Ti3Co3SiGe2 (P-62c) by DFT (PBE) => volumetric mass density 6.739 g/cm3, nearest-neighbor distance averaged over all atoms 2.432 Å, lattice constant a 6.108 Å, c lattice constant 7.531 Å
MoSe2 (molybdenum diselenide), free-standing 2D crystal, both in-plane lattice constants changed by +1% by RPBE => CBM depth below vacuum 4.02 eV
ordered In0.75Ga0.25Sb (P-43m) by DFT (PBE) => B_0 38 GPa
HfN (hafnium mononitride) (P63/mmc) by AM05 => computed band gap 0.00 eV; vs experiment: HfN (Fm-3m): band gap 0 eV (a metal, no gap)
RuCoSi4 (R-3m) by MACE-MPA-0 (machine-learned potential) (remark: doubtful: it relaxed to a cell whose proportions differ from the given one's by over 8%) => elastic stiffness constant C11 197.9 GPa, elastic stiffness constant C12 142.5 GPa, elastic stiffness constant C13 149.4 GPa, elastic stiffness constant C33 218.6 GPa, elastic stiffness constant C44 30.06 GPa
Ba2AgAuBi2 (P-6m2), -3% uniaxial strain parallel to [0001] by DFT (r2SCAN) => elastic strain energy 4.418 meV/atom, σ (uniaxial, tension positive) -1.373 GPa
GaInAl2N4 (P4/mmm), P = 4 GPa by revPBE (remark: doubtful) => directional harmonic mean hole mass ⟨1/m_h*⟩⁻¹ 0.460 m0
hcp hafnium by DFT (PBE) => cell volume per atom 22.4 Å³/atom; vs experiment: volume 22.38 Å³/atom (diffraction)
Sn2Ge5Si (P3m1), -2.4% biaxial strain in the (0001) plane, other dimensions held by GFN1-xTB (tight binding) => elastic strain energy 14.64 meV/atom, average of the two in-plane principal stresses (tension taken as positive) -3.921 GPa
NbWMo3 (Fmm2), +1% (001) biaxial strain by revPBE => cell volume per atom 16.6 Å³/atom
Pt (platinum) by AM05 => cell volume per atom 14.9 Å³/atom; vs experiment: volume 15.09 Å³/atom (diffraction)
tetragonal copper iodide by DFT (LDA) (remark: doubtful: it includes the strain energy of another functional's geometry) => ΔE relative to the ZB phase 9.56 meV/atom
SnSi4Ge5 (I-4m2), -3.6% biaxial strain in the (001) plane, other dimensions held by GFN1-xTB (tight binding) (remark: doubtful: the gap is so narrow that the bands may be crossed or inverted) => computed band gap 0.07 eV
AlScCl6 (R3) by revPBE => conduction-band effective mass 2.23 m0
TiIr3O8 (C2/m) by PBEsol+U => cell volume per atom 10.7 Å³/atom
Mn2SnS4 (Cmmm) by DFT (PBEsol) => cell volume per atom 18.8 Å³/atom
Pb3CdSeTe3 (Pmmm), -1.2% uniaxial strain parallel to [010] by DFT (PBEsol) => cell volume per atom 30.2 Å³/atom
Pb3SnRu2O9 (P4/mmm) by vdW-DF2 => density of states N(E) averaged over approximately E_F ± 0.4 eV 0.354 states/eV per atom, spin polarisation near the Fermi level -24.40 %, highest spin magnetic moment among all atomic sites 1.176 μB
alpha-germanium monotelluride (R3m) by r²SCAN+rVV10 => computed band gap 0.54 eV; vs experiment: optical gap 0.8 eV (crystalline, approximate absorption edge, probably Burstein-shifted above the true gap)
Zn2SSe (Cm) by PBE0@PBE => computed band gap 3.52 eV
SnCSi2O8 (Immm) by DFT (PBEsol) => conduction-band effective mass 0.37 m0
AlAs (aluminum arsenide) by GW (G0W0 from LDA) => computed direct gap E_g,dir 2.302 eV; vs experiment: smallest direct gap 3.14 eV (zincblende, 300 K, transmission)
LiEuP (Pnma) by PBE+U => formation energy -1.01 eV/atom
TiVO4 (Pmn21) by hybrid DFT (HSE06) => net magnetic moment μ 0.17 Bohr magnetons per atom